{"formula": "Sr6Cr2RuO12", "sg": "C2/m", "xc": "DFT-r2SCAN", "spontaneous magnetization [T]": 0.084, "P(E_F) [%]": 100}
{"formula": "Ba4RhAu", "sg": "C2/c", "xc": "r2SCAN+rVV10", "spontaneous magnetization [T]": 0.017, "P(E_F) [%]": -3}
{"formula": "CrO(PO4)", "sg": "P4/n", "xc": "r2SCAN+U+rVV10", "spontaneous magnetization [T]": 0.15}
{"formula": "silver hollandite (AgMn4O8)", "xc": "r2SCAN+U", "spontaneous magnetization [T]": 1.10, "P(E_F) [%]": 100}
{"formula": "Ag2RhCl6", "sg": "R-3", "xc": "r2SCAN+rVV10", "spontaneous magnetization [T]": 0.058, "P(E_F) [%]": -85}
{"formula": "Mn2CrO5", "sg": "P-1", "xc": "DFT-r2SCAN", "spontaneous magnetization [T]": 0.59}
{"formula": "BaVO3", "sg": "Pm-3m", "xc": "DFT-r2SCAN", "spontaneous magnetization [T]": 0.19, "P(E_F) [%]": 100}
{"formula": "CuTa2O6", "sg": "P4_2/mnm", "xc": "DFT-r2SCAN", "spontaneous magnetization [T]": 0.11, "P(E_F) [%]": -100}
{"formula": "EuBr2F", "sg": "P6_3/mmc", "xc": "r2SCAN+rVV10", "spontaneous magnetization [T]": 0.72, "P(E_F) [%]": 85}
{"formula": "CuRe2O8", "sg": "P-1", "xc": "r2SCAN+rVV10", "spontaneous magnetization [T]": 0.070, "experiment": "CuRe2O8 (C2/m): saturation moment per atom = 0.09091 μB (powder, 2 K, VSM M-H curve to 9 T)"}
{"formula": "Hf3Co8Cu", "sg": "R3m", "xc": "DFT-r2SCAN", "spontaneous magnetization [T]": 0.72, "P(E_F) [%]": -53}
{"formula": "Sr2MgReO6", "sg": "I4/m", "xc": "DFT-r2SCAN", "spontaneous magnetization [T]": 0.095, "P(E_F) [%]": 100}
{"formula": "MnCrS4", "sg": "P2/m", "xc": "r2SCAN+rVV10", "spontaneous magnetization [T]": 0.57, "P(E_F) [%]": 73}
{"formula": "orthorhombic MnCoSi", "sg": "Pnma", "xc": "DFT-r2SCAN", "spontaneous magnetization [T]": 1.28, "P(E_F) [%]": 1}
{"formula": "Cu2MgMn3O8", "sg": "P4_332", "xc": "DFT-r2SCAN", "spontaneous magnetization [T]": 0.75, "experiment": "CuMg0.5Mn1.5O4 (alloy, spinel, Fd-3m): saturation moment per atom = 0.546 μB (4.2 K, treated at 700 C in N2, cooled very slowly)"}
{"formula": "Nb3MoO8", "sg": "Cm", "xc": "DFT-r2SCAN", "spontaneous magnetization [T]": 0.16, "P(E_F) [%]": -69}
{"formula": "BaCaNi", "sg": "C2/m", "xc": "r2SCAN+rVV10", "spontaneous magnetization [T]": 0.014, "P(E_F) [%]": -20}
{"formula": "double perovskite La2CoIrO6", "xc": "DFT-r2SCAN", "spontaneous magnetization [T]": 0.37, "P(E_F) [%]": -100}
{"formula": "ordered MnSe1.5S0.5", "sg": "Pm", "xc": "r2SCAN+rVV10", "spontaneous magnetization [T]": 0.58, "P(E_F) [%]": 82}
{"formula": "Ca2NiO4", "sg": "I4/mmm", "xc": "DFT-r2SCAN", "spontaneous magnetization [T]": 0.012}
{"formula": "GdNi4Au", "sg": "F-43m", "xc": "DFT-r2SCAN", "spontaneous magnetization [T]": 0.77, "P(E_F) [%]": 74}
{"formula": "Sr3Cr2O8", "sg": "R-3m", "xc": "DFT-r2SCAN", "spontaneous magnetization [T]": 0.13, "P(E_F) [%]": 100, "experiment": "Sr3Cr2O8 (monoclinic, orbitally ordered, C2/c): saturation moment per atom = 0.1515 μB (single crystal, in a saturating field, 1.5 K, pulsed high-field magnetisation)"}
{"formula": "Fe2PdBr6Cl2", "sg": "P-3", "xc": "r2SCAN+U+rVV10", "spontaneous magnetization [T]": 0.28}
{"formula": "KAg2MnBr8", "sg": "P-1", "xc": "r2SCAN+U+rVV10", "spontaneous magnetization [T]": 0.15, "P(E_F) [%]": 10}
{"formula": "Ag2IrF8", "sg": "C2/m", "xc": "r2SCAN+rVV10", "spontaneous magnetization [T]": 0.23, "P(E_F) [%]": -100}
{"formula": "In2UI4Cl2", "sg": "C2/m", "xc": "r2SCAN+rVV10", "spontaneous magnetization [T]": 0.069}
{"formula": "La2Sc2Sn2O", "sg": "I4/mmm", "xc": "DFT-r2SCAN", "spontaneous magnetization [T]": 0.12, "P(E_F) [%]": 34}
{"formula": "PbPuTiO6", "sg": "P-31c", "xc": "DFT-r2SCAN", "spontaneous magnetization [T]": 0.17}
{"formula": "Ba2AuAl", "sg": "R3m", "xc": "r2SCAN+rVV10", "spontaneous magnetization [T]": 0.046, "P(E_F) [%]": 27}
{"formula": "C22H18CoN2O10", "sg": "P-1", "xc": "r2SCAN+rVV10", "spontaneous magnetization [T]": 0.074}
{"formula": "V8O15", "sg": "P-1", "xc": "DFT-r2SCAN", "spontaneous magnetization [T]": 0.51, "P(E_F) [%]": 100}
{"formula": "BaSrZnGa", "sg": "R3m", "xc": "r2SCAN+rVV10", "spontaneous magnetization [T]": 0.067, "P(E_F) [%]": -31}